Calculations on calcium difluoride [Fm-3m, cubic] with GW (G0W0 from PBE) yield a computed lowest direct bandgap of 10.91 eV. Experimentally, it has a smallest direct gap of 12.1 eV (far-UV reflectance).

Calculations on hcp Mg [P63/mmc] with r²SCAN yield a bulk resistivity × MFP, directional mean of 10.50 10⁻¹⁶ Ω m², a basal-plane resistivity scaling figure of merit (ρ<sub>0λ</sub>) of 10.94 10⁻¹⁶ Ω m², a ρ<sub>0λ</sub> along c of 9.726 10⁻¹⁶ Ω m², an isotropic Poisson ratio (VRH) of 0.261, a longitudinal sound speed in the polycrystalline material of 6.245 km/s and a polycrystalline transverse sound velocity of 3.550 km/s. When it is measured, the Poisson's ratio is 0.29 (hcp, polycrystal), the longitudinal speed of sound is 5.78 km/s (hcp) and the transverse speed of sound is 3.05 km/s (polycrystal, 295 K).

Calculations on antiperovskite La3AlN [Pm-3m] with LDA+SOC (remark: doubtful: it includes the strain energy of another functional's geometry) yield a formation energy per atom of -0.9 eV/atom.

Calculations on 2H-SiC [P63mc] (+3% biaxial strain in the (0001) plane) with GGA-PBE (remark: without LO-TO splitting) yield a highest Γ-point phonon frequency of 793 1/cm. When unstrained SiC (3C (zinc blende), F-43m) is measured, the highest zone-centre phonon is 797.5 cm⁻¹ (292 K, FTIR reflectance).

With GGA-PBEsol, we obtain for B3 aluminium antimonide (+3% equibiaxial strain in (110)) a longitudinal sound speed in the polycrystalline material of 4.489 km/s, a polycrystalline transverse sound velocity of 2.646 km/s and a Debye temperature derived from elastic moduli of 279.7 K. In experiments on unstrained AlSb (F-43m), the longitudinal speed of sound is 4.85 km/s (298 K) and the transverse speed of sound is 2.84 km/s. In experiments on unstrained AlSb (zincblende, F-43m), the Debye temperature is 292 K (300 K).

Calculations on tetragonal YC2 [I4/mmm] with GGA-PBEsol yield a volume per atom of 13 Å³/atom. In experiments on it, the volume is 13.95 Å³/atom (diffraction).

With GGA-PBE, we obtain for CaP<sub>2</sub>Pd<sub>2</sub> [I4/mmm, tetragonal] a N(E) within ~0.2 eV of E<sub>F</sub> of 0.375 states/eV per atom.

With GGA-PBEsol, we obtain for alpha-titanium (under 12 GPa pressure) a N(E) within ~0.2 eV of E<sub>F</sub> of 0.984 states/eV per atom, a Drude plasma energy ħω_p averaged over directions of 4.233 eV, a Drude plasma frequency for light polarized in the basal plane of 4.165 eV, a ħω_p,c of 4.367 eV, a bulk resistivity × MFP, directional mean of 10.62 10⁻¹⁶ Ω m² and a basal-plane resistivity scaling figure of merit (ρ<sub>0λ</sub>) of 11.84 10⁻¹⁶ Ω m². In the lab, Ti (P63/mmc) at ambient pressure shows a plasma energy of 2.52 eV (Drude fit by eye to infrared optical constants).

With r²SCAN, we obtain for γ-molybdenum monocarbide [P-6m2, hexagonal] (under 10 GPa pressure) a phonon contribution to the basal-plane electrical resistivity at 300 K of 6.962 μΩ·cm, a phonon-limited resistivity along the c axis at 300 K of 8.856 μΩ·cm, an electron-phonon coupling parameter of 0.176 and an electronic MFP λ<sub>e</sub> (T = 300 K) of 24.89 nm. In the lab, MoC (phase not stated) at ambient pressure shows a resistivity of 49 μΩ cm (293 K) and an electron–phonon coupling constant of 0.67.

Calculations on α-lithium metaaluminate (-0.8% equibiaxial strain in (11-20)) with GGA-PBE yield a computed lowest direct bandgap of 6.656 eV.

With GGA-PBE, we obtain for rock-salt YSb [Fm-3m] (on the lattice of LaSb) (remark: without LO-TO splitting) a highest Γ-point phonon frequency of 104 1/cm.

Calculations on magnesia [Fm-3m, cubic] (-2.4% equibiaxial strain in (001)) with GGA-PBEsol yield a strain energy of 12.15 meV atom⁻¹ and an average in-plane stress (tensile positive) of -9.120 GPa.

Calculations on CaP<sub>2</sub>Zn<sub>2</sub> [P-3m1, trigonal] with GGA-PBEsol yield a lowest zone-centre optic mode frequency (negative when imaginary) of 92.61 1/cm, a direction-averaged lattice contribution to the thermal conductivity at 300 K of 6.753 W m-1 K-1, a κ<sub>lat</sub> ⊥ c at 300 K of 7.653 W m-1 K-1, a lattice thermal conductivity parallel to c (300 K) of 4.952 W m-1 K-1 and a κ<sub>l</sub>,avg (300 K, no isotope scattering) of 6.970 W m-1 K-1. Experimentally, CaP2Zn2 (P-3m1) has a thermal conductivity of 3.3 W/(m K) (295 K, experimental lattice thermal conductivity).

With GGA-PBEsol, we obtain for rock-salt niobium(IV) carbide (under 1.5 GPa pressure) an electron-phonon coupling parameter of 0.791 and an electronic MFP λ<sub>e</sub> (T = 300 K) of 4.198 nm. Experimentally, NbC (Fm-3m) at ambient pressure has an electron–phonon coupling constant of 0.72.

Calculations on carbon [Fd-3m, cubic] with GGA-PBE yield a volume per atom of 6 Å³/atom. Experimentally, it has a volume of 5.67 Å³/atom (diffraction).

With AM05, we obtain for magnesium germanium nitride [P3m1, trigonal] (+0.75% equibiaxial strain in (0001)) a volume per atom of 12 Å³/atom.